Calculated properties

* InKS2 (space group C2/c): LDA formation energy from the elements -1.0 eV/atom
* AuSi3Sr (space group I4mm): PBE0 Debye temperature (Θ_D) 333 K; vs observed: Debye temperature = 410 K (BaNiSn3 type, polycrystal, calorimetric, specific heat)
* F3In (space group R-3c): HSE06+D3 volume 15 A^3/atom; vs observed: volume = 15.19 Å³/atom (diffraction)
* 2H-Se2W: LDA formation energy from the elements -0.6 eV/atom; vs observed: formation enthalpy = -185.3 kJ/mol (298 K)
* CuSiO3·H2O dioptase: vdW-DF3-opt2 volume 10 A^3/atom; vs observed: volume = 9.99 Å³/atom (diffraction)
* orthorhombic GeS (space group Pnma): HSE06 theoretical electronic band gap 1.7 eV; vs observed: band gap = 1.65 eV
* C14 TiCr2 (space group P63/mmc): SCAN second-order elastic constant C33 317 GPa, second-order elastic constant C44 55.3 GPa, second-order elastic constant C66 91.6 GPa
* C2K2MgO6 (space group R-3m): r²SCAN volume 12 A^3/atom
* U3Si (space group I4/mcm): optB86b-vdW formation energy from the elements -0.2 eV/atom; vs observed: formation enthalpy = -100 kJ/mol (fluorine bomb calorimetry)
* hexagonal Fe2P: revPBE+D3 aggregate shear modulus 106 GPa, E (polycrystalline average) 275 GPa, aggregate Poisson's ratio 0.299, second-order elastic constant C11 347 GPa, second-order elastic constant C12 123 GPa, second-order elastic constant C13 196 GPa
* IrSi3 (space group P63mc): r2SCAN+rVV10 volume 15 A^3/atom; vs observed: volume = 13.57 Å³/atom (diffraction)
* trirutile CoO6Sb2: optB88-vdW length of lattice vector a 4.700 Å, cell parameter along the c axis 9.482 Å; vs observed: a = 4.64, c = 9.25 Å (trirutile)
* EuGeKS4 (space group P21): LAK theoretical electronic band gap 0.0 eV; vs observed: band gap = 1.71 eV (monoclinic)
* LiMnPO4 (space group Pnma): r2SCAN+D4 (remark: in its own antiferromagnetic order) net spin moment 0.0 μ_B/atom
* GaGd4S9Sb (space group Aea2): r2SCAN+D3 formation energy from the elements -1.8 eV/atom
* Na3As-type Na3Sb: PBEsol formation energy from the elements -0.4 eV/atom; vs observed: formation enthalpy = -197.6 kJ/mol, or -0.512 eV/atom